Computed values

Formula	Symmetry	Case	Theory	Remark	Result	measured
WMoCo6	P-6m2	-	vdW-DF2	-	density of states within about 0.2 eV of the Fermi level 0.711 states/eV per atom; spin polarisation near the Fermi level -14.22 %; largest spin moment on one atom 0.372 μB	-
TaNbN2	Pmm2	-	DFT (LDA)	-	density of states within about 0.2 eV of the Fermi level 0.073 states/eV per atom	-
RuIr4Co3	P2	-	LAK	-	density of states within about 0.2 eV of the Fermi level 0.826 states/eV per atom; spin polarisation near the Fermi level -35.13 %; largest spin moment on one atom 2.329 μB	-
cubic SrCoO3	-	(001)-plane biaxial strain: +1%	LAK	-	density of states within about 0.2 eV of the Fermi level 0.503 states/eV per atom; spin polarisation near the Fermi level -60.59 %; largest spin moment on one atom 2.546 μB	SrCoO3 (cubic perovskite, Pm-3m): ordered moment = 2.5 μB (single crystal, for Co, high-pressure synthesis)
WSnS4	P3m1	in the WSnSe4 lattice	r2SCAN+rVV10+SOC	-	density of states within about 0.2 eV of the Fermi level 0.336 states/eV per atom	-
Ti6IrCu	Pm-3	-	DFT-PBE	-	density of states within about 0.2 eV of the Fermi level 1.332 states/eV per atom	-
CdTiH3F3	Pmmm	-1.2% strain applied along the [010] axis	DFT-PBEsol	-	density of states within about 0.2 eV of the Fermi level 0.120 states/eV per atom; spin polarisation near the Fermi level 58.28 %; largest spin moment on one atom 0.328 μB; energy relative to the unstrained cell 1.831 meV/atom; uniaxial stress, positive in tension -2.681 GPa	-
Re2S3Se	-	ultrathin sheet	WC	-	density of states within about 0.2 eV of the Fermi level 0.281 states/eV per atom	-
Ni6GeSi	P4/mmm	+2% strain applied along the [001] axis	DFT-PBE	doubtful	density of states within about 0.2 eV of the Fermi level 0.490 states/eV per atom	-
CsCl-type RuAl	-	-	DFT-PBE	-	density of states within about 0.2 eV of the Fermi level 0.805 states/eV per atom; mean Fermi velocity 5.487 10⁵ m/s; shear modulus (Hill average) 108.2 GPa; Young's modulus (Hill average) 276.1 GPa; elastic constant C11 320.2 GPa; elastic constant C12 147.6 GPa	shear modulus = 106 GPa (polycrystal, experimental column of Table 8), Young's modulus = 267 GPa
PbTiO2Te	I4mm	at 20 GPa	PBE+SOC	-	density of states within about 0.2 eV of the Fermi level 0.269 states/eV per atom	-
TaNb4CN4	Amm2	at 12 GPa	DFT-r2SCAN	-	density of states within about 0.2 eV of the Fermi level 0.294 states/eV per atom	-
Pd	Fm-3m	at 7.5 GPa	DFT-r2SCAN	-	density of states within about 0.2 eV of the Fermi level 1.990 states/eV per atom; mean Fermi velocity 3.057 10⁵ m/s; Drude plasma energy (mean over directions) 7.561 eV; resistivity times mean free path, ρλ (mean over directions) 4.304 10⁻¹⁶ Ω m²	Pd (Fm-3m) at ambient pressure: plasma energy = 5.67 eV (from infrared Drude fit, optical)
Pt3NiGe2Si2	Pm	shear strain of +3% between the [010] and [100] directions	DFT-r2SCAN	-	density of states within about 0.2 eV of the Fermi level 0.265 states/eV per atom	-
C15b MgCu4Sn	-	at 4 GPa	DFT-PBEsol	doubtful	density of states within about 0.2 eV of the Fermi level 0.140 states/eV per atom	-
Sr2TiNbO6	P4/mmm	under biaxial strain of +1.6% in the (100) plane, other dimensions fixed	DFT-r2SCAN	-	density of states within about 0.2 eV of the Fermi level 0.215 states/eV per atom	-
HfTiCN	R3m	in the HfZrCN lattice	DFT-PBE	-	density of states within about 0.2 eV of the Fermi level 0.367 states/eV per atom; mean Fermi velocity 5.537 10⁵ m/s	-
fcc Co	-	-	DFT-PBEsol	-	density of states within about 0.2 eV of the Fermi level 1.121 states/eV per atom; mean Fermi velocity 3.856 10⁵ m/s; spin polarisation near the Fermi level -73.17 %; largest spin moment on one atom 1.690 μB	Co (cubic close-packed (fcc), nanocrystalline, Fm-3m): ordered moment = 1.8 μB (film, 21.6 nm, for Co, 300 K, SQUID magnetometry)
Hf3Cu4Ge2	P-62m	+3.6% strain along the [11-20] axis, no transverse cell relaxation	DFT (LDA)	-	density of states within about 0.2 eV of the Fermi level 0.348 states/eV per atom; energy relative to the unstrained cell 14.49 meV/atom; uniaxial stress, positive in tension 8.347 GPa	-
MnRu3	R-3m	-	DFT-r2SCAN	not the ground state	density of states within about 0.2 eV of the Fermi level 1.048 states/eV per atom; mean Fermi velocity 4.257 10⁵ m/s; spin polarisation near the Fermi level 30.82 %; largest spin moment on one atom 3.523 μB	-
ZrNbN2	P-6m2	+0.5% biaxial strain in the (0001) plane	optB88-vdW	-	density of states within about 0.2 eV of the Fermi level 0.407 states/eV per atom; mean Fermi velocity 4.053 10⁵ m/s; energy relative to the unstrained cell 1.087 meV/atom; mean in-plane stress, positive in tension 2.901 GPa	-
InSn4	Ccce	-	DFT (LDA)	-	density of states within about 0.2 eV of the Fermi level 0.523 states/eV per atom	-
NbMoSe4	Cm	-	r2SCAN+rVV10+SOC	-	density of states within about 0.2 eV of the Fermi level 0.512 states/eV per atom	-
ScGaAl2As4	I4/mmm	-	DFT-PBE	-	density of states within about 0.2 eV of the Fermi level 0.398 states/eV per atom	-